We ran PBE+D3(BJ) on In2GaSb2As (Cm) (remark: doubtful: it includes the strain energy of another functional's geometry) and found that its heat of formation is -0.12 eV/atom.

When Zn8La4C4AsP3 (I4mm) is calculated with MACE-MPA-0 (machine-learned potential), the heat of formation is -0.25 eV/atom.

When MgZnCdO3 (Cm) is calculated with GGA-PBEsol, the hole effective mass mh* harmonically averaged over directions is 0.623 mₑ and the energy relative to the composition-weighted average of MgZn2O3 and MgCd2O3 in their Cm forms is 5.872 meV/atom.

When a neutral Se vacancy (V_Se) (site 5 of 5) in Nb2W2Se5Te3 (P3m1) (calculated in a cell of 36 atoms) is calculated with TPSS, the density of states N(E) averaged over approximately EF ± 0.4 eV is 0.404 states/eV per atom.

When ZrNbB4 (Immm) is calculated with GGA-PBEsol, the average distance between Nb and its 12 nearest neighbours is 2.471 Å.

When scandium gallium aluminum oxide (ScGaAl2O6) (R3) is calculated with MACE-MPA-0 (machine-learned potential), the B0 is 200 GPa.

When AuCuSn2 intermetallic (P312) is calculated with r²SCAN, the lattice constant a is 7.359 Å and the c lattice constant is 5.327 Å.

When a (110)-oriented ordered InTe0.5S0.5 surface (Pmn21) (7.8 Å thick film) is calculated with TPSS, the conduction band minimum below the vacuum level is 4.56 eV.

When beta-carborundum is calculated with Tersoff (force field), the cell volume per atom is 10.1 Å^3/atom. When SiC (F-43m) is measured, the volume is 10.35 Å³/atom (diffraction).

We ran PET-OMat-S (machine-learned potential) on Sn on the As site (Sn_As) in Ga2AlP2As (P3m1) (on 1 of 4 sublattice sites) and found that its energy of substitution is 2.20 eV.

When tantalum vanadium nitride (TaVN2) (P-6) is calculated with PET-OMat-S (machine-learned potential), the heat of formation is -1.11 eV/atom.

We ran PBE+D3(BJ) on a neutral Hf vacancy (V_Hf) in hafnium niobium sulfide (HfNbS4) (P-3m1) (calculated in a cell of 24 atoms) and found that its density of states N(E) averaged over approximately EF ± 0.4 eV is 0.646 states/eV per atom.

We ran GGA-PBEsol on Nb2P2SeS (C2) and found that its ρ is 6.051 g/cm³, its mean nearest-neighbour distance is 2.482 Å, its average distance between Se and its 4 nearest neighbours is 2.645 Å and its average distance between S and its 4 nearest neighbours is 2.638 Å.

When Pt3ZnS4O2 (Amm2) is calculated with GGA-PBE, the average distance between S and its 3 nearest neighbours is 2.341 Å.

We ran DFT-LDA on the (100) surface of α-CuV2O6 (P-1) (13.3 Å film) (remark: doubtful) and found that its net spin moment is 0.04 μ_B/atom.

When Y on the Zr site (Y_Zr) (site 1 of 2) in ordered Hf0.25Zr0.75O2 (I-42m) (on 1 of 12 sublattice sites) is calculated with r2SCAN+D3(BJ) (remark: doubtful: it includes the strain energy of another functional's geometry), the energy of substitution is 2.57 eV.

When a two-dimensional (2D) nanosheet of HfSSe (C2/m) (1 ML) is calculated with r2SCAN+rVV10, the calculated VBM–CBM gap is 1.02 eV.

When the (010) surface of WMoSi4 (P21/m) (9.0 Å film) is calculated with GGA-PBEsol, the mean nearest-neighbour distance is 2.528 Å, the height difference between the highest and lowest nuclei in the film is 6.862 Å and the min. internuclear distance is 2.498 Å.

When the (100) face of WPtNi intermetallic (Imm2) (4.1 Å thick film) is calculated with DFT-LDA, the calculated VBM–CBM gap is 0.00 eV.

We ran DFT-LDA on a neutral Se vacancy (V_Se) (site 1 of 5) in ordered GaSe0.625S0.375 (Cm) (32 atoms per supercell, pure elements as reference) (remark: doubtful: it includes the strain energy of another functional's geometry) and found that its E_form is 3.02 eV.

We ran HSE on alpha-caesium chloride (Pm-3m) and found that its calculated largest Eg near the Fermi energy is 6.528 eV and its calculated HOMO-LUMO energy gap ΔEHL is 6.528 eV. Measurements on CsCl (Pm-3m) find a band gap of 8.3 eV.

When the (001) face of yttrium gallium oxide (YGaO3) (C2/m) (12.0 Å thick film) is calculated with GGA-PBEsol, the surface energy γ is 1.56 J/m^2.

When Ca2NI (R-3m) is calculated with r²SCAN, the calculated largest Eg near the Fermi energy is 2.685 eV and the calculated HOMO-LUMO energy gap ΔEHL is 2.685 eV.

We ran DFT-LDA on a two-dimensional (2D) nanosheet of ordered InSe0.5S0.5 (R3m) (4L) and found that its calculated Eg^dir is 0.642 eV.

We ran r²SCAN on ordered Hf0.75Zr0.25N (Pm-3m) and found that its density of states N(E) averaged over approximately EF ± 0.4 eV is 0.305 states/eV per atom and its energy relative to the composition-weighted average of HfN and ZrN in their Fm-3m forms is 3.327 meV/atom.

When Ni on the Co site (Ni_Co) (next to 6 Co, 1 Ge and 6 Si) in ordered CoGe0.25Si0.75 (R3) (with 25% nickel) is calculated with GGA-PBEsol, the lattice constant a is 6.267 Å, the c lattice constant is 7.750 Å, the avg. dopant–NN distance (13 neighbors) is 2.544 Å and the change in average atomic volume is 1.163 %.

When a (001)-oriented common salt surface (14.0 Å thick film) is calculated with MS2, the ionisation energy is 6.98 eV. As measured, NaCl (Fm-3m) has an ionisation energy of 8.54 eV (photoelectric threshold).

When YLuTa2O8 (P2) is calculated with GGA-PBE, the effective mass of electrons is 2.63 mₑ.

When a neutral O vacancy (V_O) (site 4 of 4) in barium tantalum titanium oxide (Ba3TaTi2O9) (P4/mmm) (calculated in a cell of 30 atoms) is calculated with GGA-PBE, the average nearest-neighbor outward relaxation at the defect site is 0.189 Å and the max. displacement of host atoms is 0.189 Å.

When Mo3Al intermetallic (Immm) is calculated with GGA-PBEsol, the lattice constant a is 3.151 Å, the lattice parameter b is 4.378 Å, the c lattice constant is 8.761 Å, the ρ is 8.653 g/cm³, the mean nearest-neighbour distance is 2.641 Å and the min. internuclear distance is 2.622 Å. Experimentally, Mo3Al (Pm-3n) has a density of 8.2 g/cm³.

When silver chromium disulfide (R3m) is calculated with PET-OMat-S (machine-learned potential), the cell volume per atom is 18.5 Å^3/atom. Experiment gives AgCrS2 (R3m) a volume of 18.11 Å³/atom (diffraction).

We ran MACE-MPA-0 (machine-learned potential) on indium aluminum nitride (InAl2N3) (Cm) and found that its heat of formation is -0.93 eV/atom.